Calculated properties

Experimentally, Sb5O7I (P21/c) has a volume of 19.20 Å³/atom (diffraction). According to HSEsol, Sb5O7I (space group P21/c) has an average volume per atom of 18.9 Å³ per atom.

Measurements on CsSmGeSe4 (P212121) find a volume of 31.04 Å³/atom (298 K, diffraction). At the optB88-vdW level, CsSmGeSe4 (space group P2_12_12_1) shows an average volume per atom of 31.6 Å³ per atom.

At the vdW-DF3-opt2 level, ErSi2 (space group P6/mmm) shows an average volume per atom of 18.4 Å³ per atom.

When Sc (P63/mmc) is measured, the volume is 24.97 Å³/atom (diffraction). According to BLYP, hcp Sc (space group P63/mmc) has an average volume per atom of 25.0 Å³ per atom.